Task: estimate the RPBE result for corundum-type Cr<sub>2</sub>O<sub>3</sub> (+2.4% shear, axes [11-20] and [1-100]).
Answer: net moment 0.00 μB per atom

Task: estimate the rigid-ion Morse (force field) result for CaNiSi2O6 [C2/c].
Answer: volume 11.2 Å³ per atom
In experiments on it, the volume is 10.89 Å³/atom (diffraction).